Simulation summary

When Mg5Se3Te2 (Imm2) is calculated with DFT (PBEsol), the lowest q = 0 optical phonon frequency ν_opt (minus sign if imaginary) is 40.15 cm⁻¹, the mean clamped-ion dielectric constant is 5.202 and the static refractive index n(0) averaged over directions is 2.281.

When Cr3W5 (Im-3m) is calculated with HSE06 hybrid DFT, the density of states within about 0.2 eV of the Fermi energy is 0.280 states/eV per atom, the shear modulus (VRH average) is 177.7 GPa, the Young's modulus (Voigt–Reuss–Hill average) is 447.8 GPa, the elastic stiffness constant C11 is 587.6 GPa, the elastic stiffness constant C12 is 173.0 GPa and the elastic stiffness constant C44 is 160.3 GPa.

We ran PET-OMAD-S (machine-learned potential) on BaMgGe (F-43m) and found that its E_mix (ref. Mg2Ge and Ba2Ge, both Fm-3m) is 4.756 meV atom⁻¹.

When KBrCl2 (P63/mmc) is calculated with DFT-LDA, the mean atomic volume is 36.9 Å3/atom.

When tetragonal SiS2 (I-42d) (-1.6% biaxial strain in the (110) plane) is calculated with DFT (PBEsol), the lowest q = 0 optical phonon frequency ν_opt (minus sign if imaginary) is 114.8 cm⁻¹, the κl,avg (300 K) is 10.51 W/(m·K), the in-plane (⊥ c) lattice thermal conductivity at 300 K is 9.634 W/(m·K), the phonon thermal conductivity along the c-axis at 300 K is 12.27 W/(m·K) and the lattice thermal conductivity (κxx + κyy + κzz)/3 at 300 K with one isotope per element is 10.68 W/(m·K).

When Ba3CaFe2O9 (P-3m1) is calculated with PBEsol+SOC, the net spin moment is 0.00 μB per atom.

When GaBNAs (P-6m2) is calculated with r²SCAN+D3(BJ) (remark: without LO-TO splitting), the highest Γ-point phonon frequency is 940 cm⁻¹.

When HfTiS4 (Pmn21) is calculated with TPSS (remark: doubtful: it includes the strain energy of another functional's geometry), the E_f is -1.31 eV per atom.

In experiments on MgCu2O3 (Pmmn), the volume is 9.94 Å³/atom (diffraction). We ran AM05+U on güggenite (MgCu2O3) and found that its mean atomic volume is 9.9 Å3/atom.

We ran BEEF-vdW on AgCdSn (I4mm) and found that its E_f is 0.03 eV per atom.

We ran MACE-MPA-0 (machine-learned potential) on Sr2N2Cl (C2/c) ((001) in-plane biaxial strain of -3%) and found that its lowest q = 0 optical phonon frequency ν_opt (minus sign if imaginary) is 83.13 cm⁻¹.

We ran MACE-MPA-0 (machine-learned potential) on TiMoCN (P4mm) and found that its lowest q = 0 optical phonon frequency ν_opt (minus sign if imaginary) is 92.35 cm⁻¹.

We ran r2SCAN meta-GGA on TlIn3Br4 (Cmmm) and found that its E_f is -0.86 eV per atom.

When SrH2S2 (P-3m1) is calculated with rev-vdW-DF2, the mean atomic volume is 21.9 Å3/atom.

When LaH2Br (R-3m) is calculated with HSE06+D3 (remark: doubtful: two programs disagree under rVV10), the c lattice constant is 32.07 Å.

We ran DFT (PBEsol) on Mg4Bi2O (I4/mmm) and found that its shear modulus (VRH average) is 25.71 GPa, its Young's modulus (Voigt–Reuss–Hill average) is 67.10 GPa, its elastic stiffness constant C11 is 95.33 GPa, its elastic stiffness constant C12 is 27.56 GPa, its elastic stiffness constant C13 is 42.99 GPa and its elastic stiffness constant C33 is 102.3 GPa.